Computed values

Within vdW-DF3-opt2, Sc6Sn2SiTe3 in C2/m, No. 12 (external pressure of 2 GPa) is found to have a DOS near E_F (about ±0.4 eV) of 0.316 states/eV per atom.
Within WC, Zn2Cd4SeTe5 in P3m1, No. 156 (under biaxial strain of +3% in the (0001) plane) is found to have a calculated smallest direct gap of 0.399 eV.
Within DFT (r2SCAN), NaYSSe in R3m is found to have a heat of formation of -2.08 eV per atom.
Within vdW-DF-cx, W2GaC in R3m, No. 160 (under biaxial strain of +2.4% in the (0001) plane) is found to have a DOS near E_F (about ±0.2 eV) of 0.576 states/eV per atom and a ⟨v_F⟩ of 4.972 10⁵ m/s.
Ta3Fe in P4/mmm, No. 123 was studied in DFT (r2SCAN), where its unit cell dimension a equals 3.161 Å, its lattice parameter c equals 6.513 Å, its mass per unit volume equals 15.27 g/cm^3 and its average nearest-neighbor distance equals 2.732 Å.
Within mBEEF, Ga2AsSb in Cm, No. 8 (uniaxial strain ∥ [100]: -3%) is found to have a calculated E_gap of 0.38 eV. When unstrained GaAs0.5Sb0.5 (alloy, F-43m) is measured, the band gap is 0.81 eV.
ZrTiNbGa in Cmm2, No. 35 was studied in DFT (r2SCAN), where its DOS near E_F (about ±0.4 eV) equals 1.040 states/eV per atom and its highest Gamma-point phonon wavenumber of the calculated cell equals 241.0 cm^-1.
Within r2SCAN+D3(BJ), BaMgBiF in P4/nmm (-1% biaxial strain in the (001) plane) is found to have a lowest zone-centre optic mode frequency (negative when imaginary) of 62.77 cm^-1, a mean high-frequency relative permittivity of 7.099 and an orientationally averaged refractive index in the long-wavelength limit of 2.664.
Within LDA (VWN), SnGe in P-3m1, No. 164 (under biaxial strain of +0.8% in the (0001) plane) is found to have a calculated E_gap of 0.00 eV.
Within PET-OMAD-S (machine-learned potential), MgLaAuP2 in P3m1 is found to have a bulk modulus of 81 GPa.
Na2In2SeTe3 in C2, No. 5 was studied in optPBE-vdW, where its average volume per atom equals 37.2 Å³ per atom.
Within DFT-PBEsol, CsLaTe2 in R-3m is found to have a static ε_r of 12.8.
Within DFT-PBEsol, Cs3ReO4 in I-42m, No. 121 is found to have a static ε_r of 10.1.
Rb2Zn2H4ClF in I4/mmm, No. 139 was studied in rVV10, where its average volume per atom equals 15.8 Å³ per atom.
Within MACE-MPA-0 (machine-learned potential), Ta2WSiC4 in P3m1, No. 156 (under biaxial strain of -1.6% in the (0001) plane) is found to have a lowest zone-centre optic mode frequency (negative when imaginary) of 35.08 cm^-1.
Sc2Pt2Ni2ZnIn in P-4m2 was studied in optPBE-vdW, where its heat of formation equals -0.70 eV per atom.
Ti6PdPt in Pm-3, No. 200 (under biaxial strain of +0.75% in the (110) plane) was studied in DFT-PBEsol, where its calculated E_gap equals 0.00 eV.
Within vdW-DF2, NbMo2 in Fmmm, No. 69 is found to have an average volume per atom of 17.5 Å³ per atom.
wolframite-type scandium tantalate (under biaxial strain of +1.5% in the (010) plane) was studied in DFT (r2SCAN), where its E_strain equals 5.476 meV per atom and its average in-plane stress (σ_xx + σ_yy)/2 (tensile > 0) equals 4.988 GPa.
Ag5Sn2 in P4/mmm, No. 123 was studied in DFT-PBEsol, where its bulk modulus equals 87 GPa.
Within BLYP, NiAs-type PtSn in P63/mmc is found to have an average volume per atom of 22.5 Å³ per atom. In the lab, it shows a volume of 19.91 Å³/atom (diffraction).
Within DFT-PBEsol, AlInGaAsP2 in C222_1, No. 20 (remark: doubtful) is found to have a mean high-frequency relative permittivity of 10.74 and an orientationally averaged refractive index in the long-wavelength limit of 3.277.
Gd6TeO12 in R-3, No. 148 was studied in SevenNet-l3i5 (machine-learned potential), where its heat of formation equals -3.06 eV per atom.
Within DFT (r2SCAN), LaAl2B2 in P-3m1, No. 164 is found to have a phonon-limited basal-plane resistivity at 300 K of 20.23 μΩ-cm, a phonon contribution to the c-axis resistivity at 300 K of 20.51 μΩ-cm, an electron-phonon interaction constant lambda of 0.404 and an average distance an electron travels between collisions at 300 K of 7.261 nm.
Within DFT (r2SCAN), Mg6Ga2N in Fm-3m, No. 225 is found to have a heat of formation of -0.30 eV per atom.
Within PET-OMat-S (machine-learned potential), defect chalcopyrite cadmium aluminum selenide is found to have a heat of formation of -0.82 eV per atom.
trigonal Ge2Bi2Te5 was studied in r2SCAN+rVV10, where its lowest zone-centre optic mode frequency (negative when imaginary) equals -50.24 cm^-1.
Within hybrid DFT (HSE06), CuAuSn in I4/mmm, No. 139 (under biaxial strain of +1.5% in the (001) plane) is found to have a lowest zone-centre optic mode frequency (negative when imaginary) of 37.50 cm^-1.
CrWPt10 in I4/mmm was studied in DFT (r2SCAN) (remark: doubtful), where its net magnetic moment μ equals 0.24 μ_B/atom.
Br2ICl in C2/m, No. 12 (under biaxial strain of -1.5% in the (001) plane) was studied in rVV10 (remark: doubtful: it relaxed to a cell whose proportions differ from the given one's by over 8%; without LO-TO splitting), where its highest Γ-point phonon frequency equals 239 cm^-1.
Within DFT-PBEsol, MgS in P42/mnm (-1% biaxial strain in the (110) plane) is found to have an average volume per atom of 23.3 Å³ per atom. Experiment gives unstrained MgS (Fm-3m) a volume of 17.61 Å³/atom (diffraction).
Within hybrid DFT (HSE06), HfPd5Zn in P4/mmm is found to have a bulk modulus of 146 GPa.